Computed values

orthorhombic V5Fe (space group Cmmm, no. 65) / PBEsol / volume 12.3 Å³/atom
cubic TaIrCu4 (space group F-43m, no. 216) / PBEsol / volume 12.4 Å³/atom
chalcopyrite AgAlSe2 (space group I-42d, no. 122) / optPBE-vdW / volume 25.6 Å³/atom; vs experiment: volume = 23.83 Å³/atom (diffraction)
rhombohedral Al5PSb4 (space group R3m, no. 160), under 3 GPa / LDA / volume 25.8 Å³/atom